Computed values

DFT-r2SCAN run on Pt6La4CaNaAs6 (C2, monoclinic) finished: formation energy per atom = -1.26 eV/atom
DFT-r2SCAN run on AlY31Ca16O64 (R-3m, rhombohedral) finished: formation energy per atom = -3.61 eV/atom
DFT-r2SCAN run on GeAs2 (Pnnm, orthorhombic) finished: formation energy per atom = 0.15 eV/atom
DFT-r2SCAN run on Zn2PtTi5 (P-4m2, tetragonal) finished: formation energy per atom = -0.36 eV/atom
DFT-r2SCAN run on Ti3CuBiSr3O12 (Cc, monoclinic) finished: formation energy per atom = -2.80 eV/atom
DFT (LDA) run on ZrN (P63/mmc, hexagonal) finished: formation energy per atom = -2.15 eV/atom; vs experimental value: ZrN (Fm-3m): formation enthalpy -365.5 kJ/mol (298 K)
DFT-r2SCAN run on UCaB4C4 (P4/mnc, tetragonal) finished: formation energy per atom = -0.38 eV/atom
DFT-r2SCAN run on Fe3Si (I4/mmm) finished: formation energy per atom = -0.20 eV/atom; vs experimental value: Fe3Si (Fm-3m): formation enthalpy -80.39 kJ/mol (298 K, calorimetry by Körber and Oelsen)
DFT-r2SCAN run on W5Ge3 (P4/mmm, tetragonal) finished: formation energy per atom = 0.28 eV/atom
r2SCANh run on In11CdHg5Cu12BS30 (P1, triclinic) finished: formation energy per atom = -0.58 eV/atom
DFT-r2SCAN run on Pt5Cd3 (P4/mmm) finished: formation energy per atom = -0.29 eV/atom
DFT-r2SCAN run on Pd3CaO4 (Pm-3n, cubic) finished: formation energy per atom = -1.36 eV/atom
r2SCAN+U run on WO3 (P212121, orthorhombic) finished: formation energy per atom = -2.17 eV/atom; vs experimental value: WO3 (P21/c): formation enthalpy -842.9 kJ/mol
HSEsol run on AlSb (F-43m) finished: formation energy per atom = -0.26 eV/atom; vs experimental value: formation enthalpy -50.4 kJ/mol (zincblende, 298.15 K)
r2SCAN+rVV10 run on AgRbTe (P-1, triclinic) finished: formation energy per atom = -0.71 eV/atom
DFT-r2SCAN run on GaRu7Fe6 (R-3, rhombohedral) finished: formation energy per atom = -0.03 eV/atom
DFT-r2SCAN run on Zr5Ge4 (R3) finished: formation energy per atom = -0.78 eV/atom
r2SCAN+rVV10 run on BaPbS2 (I41/amd) finished: formation energy per atom = -1.55 eV/atom
DFT-HSE06 run on CaGeO3 perovskite (Pnma, orthorhombic) finished: formation energy per atom = -2.30 eV/atom; vs experimental value: CaGeO3 (triclinic, P-1): formation enthalpy -1285.3 kJ/mol (298 K)
DFT-r2SCAN run on Zr2GeSiSbTe (Pmm2, orthorhombic) finished: formation energy per atom = -0.73 eV/atom
r2SCAN+rVV10 run on VSnO4 (Cmmm, orthorhombic) finished: formation energy per atom = -2.28 eV/atom
DFT-r2SCAN run on V6Ti6Zn8N9 (P-3, trigonal) finished: formation energy per atom = -1.11 eV/atom
r2SCAN+rVV10 run on CdNaKTe2 (P3m1, trigonal) finished: formation energy per atom = -0.94 eV/atom
DFT-PBEsol run on Hf3GeB4 (P-6m2, hexagonal) finished: formation energy per atom = -0.96 eV/atom